formula	symmetry	system	lab value	theory	remark	result
BeCuAuSiSe₄	No. 82	-	-	PBEsol+U	doubtful: the cell and its end members may not have kept one structure	ΔE_mix vs. I4̄2m BeCu₂SiSe₄ and I4̄2m BeAu₂SiSe₄ 2.508 meV per atom
CrCo2Al	Fm-3m	+1% biaxial strain in the (001) plane	-	PET-OMat-S (machine-learned potential)	without LO-TO splitting	ω_max(Γ) 347 cm⁻¹
MgCoGa	No. 107	in the MgRuGa lattice	-	HSE06	doubtful; without LO-TO splitting	ω_max(Γ) 301 cm⁻¹
SeTe₂	No. 1	-	-	r2SCAN+D3(BJ)	-	min. optical phonon freq. at Γ (imag. as negative) 46.63 cm⁻¹
CaSn₂Se₃	No. 71	under +2.25% shear between [001] and [010]	-	r²SCAN	doubtful: the cell may not be fully relaxed; without LO-TO splitting	ω_max(Γ) 186 cm⁻¹
Ca₃In₃S₃I₂Cl	No. 8	-	-	r2SCAN+rVV10	-	directionally averaged hole effective mass (harmonic mean) 0.575 m0; highest zone-center phonon frequency of the computed cell 260.1 cm⁻¹; ΔE_mix vs. R3m CaInSCl and R3m CaInSI 1.263 meV per atom
Nb₂Pd₃	No. 71	uniaxial strain ε = -1.5% along [010]	-	HSEsol+SOC	-	computed bandgap 0.00 eV
TiNbAlC	No. 186	-	TiNbAlC (alloy, P63/mmc): bulk modulus = 183 GPa (synchrotron XRD in diamond anvil cell)	PET-OMAD-S (machine-learned potential)	-	compression modulus 147 GPa
AgAl₄	No. 166	uniaxial strain ε = +1% along [112̄0]	-	r²SCAN	doubtful	density of electronic states g(E) within roughly 0.2 eV on either side of the Fermi level 0.292 states/eV per atom
Hf₂Nb₂In	No. 139	-	-	HSE12+SOC	-	computed bandgap 0.00 eV
ScNbO4	C2/m	-	-	r2SCAN+D3(BJ)-ATM	-	cell volume per atom 13.6 Å^3/atom
RuIn2	P4/mmm	-	-	PBEsol	-	ρ(300 K) 6.7 micro-ohm cm
Li7TaO6	R3	+1.2% biaxial strain in the (0001) plane	-	r²SCAN	-	ε(0) 12.7
KScPo2	P63/mmc	-	-	PBEsol	-	min. optical phonon freq. at Γ (imag. as negative) 24.11 cm⁻¹
Ti₄ZnCoN₂	No. 38	+1.2% isotropic strain within the (010) plane	-	PBEsol	-	longest Ti–X distance (X = first-shell neighbor) 2.110 angstrom; ε_zz (z normal to the (010) plane) -0.605 %
Al₂NP	No. 160	(0001) plane strained biaxially by -3.6%, remaining dimensions unchanged	-	vdW-DF-C09	-	strain energy per atom 29.82 meV per atom; average in-plane stress (tensile positive) -9.553 GPa